Simulation summary

LiS2 (P21/c) was studied in PBEsol, where its lowest Γ-point phonon frequency excluding acoustic modes (imaginary reported as negative) equals -88.63 1/cm. TaVO5 (P-1) was studied in PBE0, where its volume equals 11.1 Å^3/atom. In experiments on TaVO5 (Pnma), the volume is 16.19 Å³/atom (diffraction). Within r2SCAN, Sb2TlO4F (C2/m) is found to have an effective mass of electrons of 0.70 m₀. SnInSb (P3m1) (uniaxially strained by -1.5% along [0001]) was studied in OFR2 (remark: doubtful), where its ⟨vF⟩ equals 8.295 10⁵ m/s. Within CHGNet 0.3.0 (machine-learned potential), Lu2AsBi (R-3m) (+1.2% isotropic strain within the (0001) plane) (remark: without LO-TO splitting) is found to have a highest optical phonon frequency at Γ of 139 1/cm. Within HSE06, Sn2HgMgAs3P (P1) (+0.75% isotropic strain within the (001) plane) is found to have a calculated smallest direct gap of 0.619 eV, a strain energy Es of 0.696 meV atom⁻¹ and a ⟨σ∥⟩ (tension positive) of 0.555 GPa. Within PBEsol, ZnBeTe2 (P-4m2) (uniaxially strained by +0.8% along [110]) is found to have a lowest Γ-point phonon frequency excluding acoustic modes (imaginary reported as negative) of 71.71 1/cm, an ε∞ (isotropic average) of 8.234, a mean κ_lat (T = 300 K) of 20.85 W m⁻¹ K⁻¹, a lattice thermal conductivity κ⊥ (normal to c) at 300 K of 21.95 W m⁻¹ K⁻¹, a c-axis lattice thermal conductivity at 300 K of 18.64 W m⁻¹ K⁻¹ and a direction-averaged lattice contribution to the thermal conductivity at 300 K with every element isotopically pure of 22.68 W m⁻¹ K⁻¹. Within r2SCAN, Ba5Bi2OS (P4/mmm) (remark: without LO-TO splitting) is found to have a highest optical phonon frequency at Γ of 253 1/cm.